CHf$_{2}$N$_{2}$Zr [C2] by DFT (PBE) => volume 12.1 A^3/atom
CoNi3Si8 [Pmmm], +2.4% uniaxial strain along [001] by DFT (PBEsol) => volume 12.9 A^3/atom
PdIrSi2 [P21/m] by DFT-LDA => volume 14.2 A^3/atom
C$_{2}$SiTa [P3m1] by DFT (PBEsol) => volume 12.1 A^3/atom
O$_{6}$RuSnSr$_{2}$ [P4/mmm] by vdW-DF-cx (remark: doubtful) => volume 12.9 A^3/atom
PbSSe$_{2}$Zn$_{2}$ [P-3m1] by r2SCAN+rVV10 => volume 20.7 A^3/atom
CuLiN$_{2}$Pb [P-4m2], at 12 GPa by SevenNet-l3i5 (machine-learned potential) => volume 12.2 A^3/atom
Sn2Si6C7Ge [P3m1], -3% biaxial strain in the (0001) plane by DFT (PBEsol) => volume 12.8 A^3/atom
O$_{8}$Ta$_{2}$VZn$_{2}$ [C2/c] by PBE+U => volume 11.9 A^3/atom
1T'-TaTe$_{2}$ by PBE+D3(BJ) => volume 25.2 A^3/atom; vs experimental value: volume = 26.32 Å³/atom (diffraction)
Y2GeSiO7 [C2/m], C2/m order with 100% unlike pairs by SevenNet-l3i5+D3(BJ) (machine-learned potential) => volume 13.7 A^3/atom
GaGe$_{2}$SbTe$_{5}$ [P3m1], biaxial ε$_{∥}$ = -2%, (0001) plane by vdW-DF-C09 => volume 27.9 A^3/atom